Calculated properties

Within DFT-r2SCAN, Cd1 Cs2 O6 Se2 in R$\bar{3}$m, no. 166 is found to have a calculated band gap of 4.31 eV.
Ga4TeSe2S in P3m1 (-1.2% biaxial strain in the (0001) plane) was studied in HSE06@PBE, where its calculated band gap equals 1.25 eV.
Within DFT-HSE06, Al5 N6 Sc1 in C2/m, no. 12 (uniaxial strain ε = +2% along [010]) is found to have a calculated band gap of 3.78 eV.
Within GW (G0W0@PBE), O4 Ta1 Y1 in P$\bar{4}$m2, no. 115 is found to have a calculated band gap of 3.87 eV. As measured, O4 Ta1 Y1 (phase not stated) has an optical gap of 5.2 eV (luminescence excitation spectrum).
wurtzite ZnO was studied in DFT-r2SCAN, where its calculated band gap equals 1.24 eV. When it is measured, the band gap is 3.37 eV (wurtzite, bulk).
Cd1 Mg2 O8 Sn5 in Pm, no. 6 (P = 2 GPa) was studied in HSEsol, where its calculated band gap equals 0.48 eV.
Ba2 O6 Ti1 Zr1 in P4mm, no. 99 (initial space group P4mm) was studied in DFT-r2SCAN, where its calculated band gap equals 2.88 eV. When Ba2 O6 Ti1 Zr1 (alloy, Pm-3m) is measured, the band gap is 3.3 eV (diffuse reflectance).
Al3 Ga1 N4 in P$\bar{4}$3m, no. 215 ((001)-plane biaxial strain: -1%) was studied in DFT-PBE, where its calculated band gap equals 3.26 eV. Experimentally, Al0.75Ga0.25N (alloy, wurtzite, P63mc) has a band gap of 5.25 eV (film, 300 K, deep-UV photoluminescence).
Na1 P1 Sn1 in P6$_3$mc, no. 186 was studied in DFT-HSE06, where its calculated band gap equals 1.18 eV. In the lab, it shows an optical gap of 0.95 eV (from a Tauc plot for an indirect gap, at an unstated temperature, by diffuse reflectance).
Within HSE06@PBE, HfSiO4 in P21 is found to have a calculated band gap of 6.34 eV. When HfSiO4 (amorphous) is measured, the band gap is 6.0 eV.
Within DFT-PBEsol, Li2InCd in Fm-3m (at 2 GPa) is found to have a calculated band gap of 0.00 eV.
Within HSE06@PBE, SiO2 in C2 (+1% biaxial strain in the (001) plane) is found to have a calculated band gap of 7.40 eV. In experiments on unstrained SiO2 (amorphous, fused silica), the band gap is 9.0 eV (298 K).
F1 K1 Nb4 O5 in P4/mmm, no. 123 (+1.8% [100]/[001] shear strain) was studied in r²SCAN+rVV10, where its calculated band gap equals 0.00 eV.
2H-SiC in P6$_3$mc, no. 186 (wurtzite input cell) was studied in DFT (LDA), where its calculated band gap equals 2.25 eV. In the lab, it shows a band gap of 3.2 eV (2H).
Cd2Zn3S3Se2 in R3m was studied in DFT (LDA), where its calculated band gap equals 1.09 eV.
Within GW (G0W0@PBE), Al3 As1 P2 in P3m1, no. 156 is found to have a calculated band gap of 2.03 eV.
NbS2 in R3m (at 8 GPa) was studied in DFT-PBEsol, where its calculated band gap equals 0.00 eV. Experiment gives NbS2 (phase not stated) at ambient pressure a band gap of 0 eV (a metal, no gap).
Within GW (G0W0@PBE), Hf1 Pt1 S2 Se2 in P2/m, no. 10 is found to have a calculated band gap of 1.15 eV.
Within DFT-PBE, CoNiSb6 in C2/m (+2% biaxial strain in the (001) plane, other dimensions held) is found to have a calculated band gap of 0.00 eV.
NaCuH2S2 in Pccm (-1% biaxial strain in the (010) plane) was studied in DFT-r2SCAN, where its calculated band gap equals 2.05 eV.
Hg3 S5 Se1 Zn3 in P3m1, no. 156 was studied in HSE06@PBE, where its calculated band gap equals 1.35 eV.
Within HSE06@PBE, CdHgI4 in P-4m2 (-1.5% biaxial strain in the (001) plane) is found to have a calculated band gap of 2.41 eV.
Ge1 O6 Si2 in C222, no. 21 was studied in DFT-PBEsol, where its calculated band gap equals 4.60 eV.
MgZn3O4 in P3m1 was studied in GW (G0W0@PBE), where its calculated band gap equals 2.53 eV. As measured, Mg0.25Zn0.75O (alloy, wurtzite, P63mc) has a band gap of 3.8 eV (film, 300 K, optical absorption).
O9 Pb3 Sn1 Ti2 in Cm, no. 8 was studied in DFT-r2SCAN, where its calculated band gap equals 2.71 eV.
Within DFT-r2SCAN, Se4 Sn1 Zr1 in P2/m, no. 10 ((100)-plane biaxial strain: +1.5%) is found to have a calculated band gap of 0.00 eV.
Cd6 S5 Se1 in P3m1, no. 156 was studied in HSE06@PBE, where its calculated band gap equals 1.51 eV.
Within DFT-PBE, TiSi3O8 in C2/m is found to have a calculated band gap of 1.76 eV.
Ge3N4 in I-43d (+0.75% biaxial strain in the (111) plane) was studied in DFT-PBEsol, where its calculated band gap equals 1.70 eV.
HfSSe in P3m1 was studied in DFT-HSE06, where its calculated band gap equals 0.86 eV.
As3 Ga4 P1 in I$\bar{4}$2m, no. 121 was studied in HSE06@PBE, where its calculated band gap equals 1.21 eV. Experiment gives As3 Ga4 P1 (alloy, F-43m) a band gap of 1.72 eV (film, photoluminescence).
Within DFT-PBE, B1 PbS (uniaxial strain ε = -0.75% along [001]) is found to have a calculated band gap of 0.28 eV. In experiments on unstrained PbS (Fm-3m), the band gap is 0.41 eV (powder, diffuse reflectance).